Ti₃Te in Pm3̄n by HSE06 → V/N 17.2 A^3/atom
CuZrGe in P4/nmm by N12 → V/N 15.9 A^3/atom
GeO2 in C2/m, +1% uniaxial strain along [001] by PBEsol → V/N 21.5 A^3/atom; vs expt.: unstrained GeO2 (P42/mnm): volume = 9.20 Å³/atom (diffraction)
In₂Ir₂Ca in I4/mmm, started as I4/mmm by r2SCAN → V/N 21.7 A^3/atom
InAuCoSb in P2/m by PBEsol → V/N 19.3 A^3/atom
Sn₄Si₃ in R3m, +1% biaxial strain in the (0001) plane by PBEsol → V/N 28.4 A^3/atom
Ta2Ti3Si4 in P21/c by PBEsol → V/N 14.7 A^3/atom
Bi₃Ag₄SbO₄S₄ in I4mm by SevenNet-0 (machine-learned potential) → V/N 18.1 A^3/atom
Ti₂SiSbTe₂ in P4̄m2 by r2SCAN+rVV10 → V/N 20.5 A^3/atom
hexagonal CdS by PET-OMat-S (machine-learned potential) → V/N 26.2 A^3/atom; vs expt.: volume = 25.12 Å³/atom (diffraction)
B2 BaS by PBEsol → V/N 27.0 A^3/atom; vs expt.: BaS (Fm-3m): volume = 32.58 Å³/atom (diffraction)
Mn₂WVTa₄ in P4/mmm by PET-MAD-S 1.6 (machine-learned potential) → V/N 15.3 A^3/atom
VHfF₆ in I4/mmm by PBEsol → V/N 16.3 A^3/atom; vs expt.: VHfF6 (Fm-3m): volume = 16.25 Å³/atom (diffraction)
Hg₃S₂Se in P6₃mc, +2% biaxial strain in the (0001) plane by PBEsol → V/N 27.3 A^3/atom
PbSi₃ in Pmmn by r2SCAN → V/N 24.3 A^3/atom
211 MAX phase AlNb₂C by MACE-MPA-0 (machine-learned potential) → V/N 14.8 A^3/atom
PdPt3Ga8 in Pm-3m by PBEsol → V/N 17.2 A^3/atom
CuI₂ in C2/m by rev-vdW-DF2 → V/N 30.8 A^3/atom
PtRuW₂ in Pmmm by LDA → V/N 14.5 A^3/atom
SnCs₂F₆ in Fm3̄m by PBEsol → V/N 21.0 A^3/atom
Te in R3̄, at 2 GPa by r2SCAN → V/N 33.1 A^3/atom; vs expt.: Te (P3221) at ambient pressure: volume = 33.77 Å³/atom (diffraction)
YSc4InN6 in P3m1 by HSE06 → V/N 12.0 A^3/atom
VMo₃Se₄Te₄ in Pm by r2SCAN+rVV10 → V/N 23.3 A^3/atom
In4GeSb2Te in I-42m by r2SCAN → V/N 34.0 A^3/atom
SrCs₂F₄ in I4/mmm by SevenNet-l3i5 (machine-learned potential) → V/N 25.0 A^3/atom
Ba2Nb5O9 in P4/mmm by PBEsol → V/N 13.1 A^3/atom; vs expt.: volume = 13.29 Å³/atom (diffraction)
InPtTi₆ in Pm3̄, at 6 GPa by PBEsol → V/N 15.7 A^3/atom
YNiMn in Pmma by PBEsol → V/N 16.9 A^3/atom
tetragonal CrB in I4₁/amd, at 10 GPa by SevenNet-l3i5 (machine-learned potential) → V/N 8.1 A^3/atom; vs expt.: CrB (Cmcm) at ambient pressure: volume = 8.50 Å³/atom (diffraction)
ordered Sc₀.₂Al₀.₄Ga₀.₄N in I4̄m2, +1% biaxial strain in the (001) plane by r2SCAN → V/N 11.7 A^3/atom
C₆H₄F₄Br₂As₂ in P1̄ by HSE06+D3 → V/N 16.9 A^3/atom
Ti₄Sn₃SrO₁₂ in Amm2, -1.5% uniaxial strain along [010] by r2SCAN → V/N 13.4 A^3/atom